Simulation summary

formula	symmetry	system	theory	result	lab value
Li$_{3}$Ag$_{2}$F$_{5}$	No. 71	ε$_{biax}$ = +1.6% in the (001) plane, all other strains zero	DFT (PBEsol)	calculated smallest direct gap 1.227 eV	-
bcc tungsten	-	-	TPSS	volume 16.0 Å³/atom	volume = 15.85 Å³/atom (298 K, diffraction)
Au2P3	C2/m	at 1.5 GPa	DFT-LDA	calculated band gap 0.00 eV	-
Ta3S4	C2/m	+1% uniaxial strain along [100]	DFT (PBE)	lattice constant a 13.72 Å; lattice constant b 3.237 Å; lattice constant c 6.064 Å; density 9.054 g/cm³; mean distance to the nearest neighbour 2.485 Å; shortest distance from Ta to its first shell of neighbours 2.460 Å	-